Computed values

## orthorhombic BaGe (barium monogermanide) (Cmcm, #63), fixed BaPb cell
LDA+SOC results
calculated bandgap energy: 0.00 eV

## trigonal PbHg2MgS4 (P3m1, #156)
PBE+D3 results
calculated bandgap energy: 0.79 eV

## TaVNb2O10 (Cm), at 2.5 GPa
HSE06 hybrid DFT results
remark: doubtful: the cells may differ in a second way, such as a distortion that only some of them made, so their differences needn't come from the stated change
calculated bandgap energy: 2.32 eV

## MgCdGa4O8 (F-43m)
HSE06 hybrid DFT results
calculated bandgap energy: 4.00 eV

## ilmenite-type NiMnO3, ε_biax = -0.8% in the (0001) plane
PBEsol+U results
calculated bandgap energy: 1.80 eV
observed: NiMnO3 (rhombohedral, R-3): band gap = 2.2 eV (nanostructure, UV-visible absorption)

## tetragonal CuBiSeO (P4/nmm, #129), uniaxial strain ∥ [100]: +1.6%, transverse dimensions constant
DFT (PBE) results
remark: doubtful: the gap is so narrow that the bands may be crossed or inverted
calculated bandgap energy: 0.12 eV
observed: unstrained CuBiSeO (ZrCuSiAs type, P4/nmm): band gap = 0.8 eV

## monoclinic ordered Ge1.5Si1.5N4 (Pm, #6), uniaxial [100] strain of -0.75%
DFT (PBEsol) results
calculated bandgap energy: 3.31 eV

## rhombohedral ordered Cd0.5Zn0.5Se (R3m, #160)
HSE06@PBE results
calculated bandgap energy: 1.59 eV
observed: Cd0.5Zn0.5Se (alloy, F-43m): band gap = 2.1 eV (experimental value quoted from Adachi's 2009 compilation)

## Pb3F5Br (Cmc21), at 4.5 GPa
PBE0@PBE results
calculated bandgap energy: 5.18 eV

## HfSeTe, sheet
HSE06 hybrid DFT results
calculated bandgap energy: 0.55 eV

## tetragonal Nb2ZnSe6 (P4_2/mnm, #136), P = 4 GPa
DFT (PBEsol) results
calculated bandgap energy: 0.00 eV

## cubic ordered Si0.625Ge0.375 (P-43m, #215), uniaxial [110] strain of -1.5%
r2SCAN meta-GGA results
calculated bandgap energy: 0.55 eV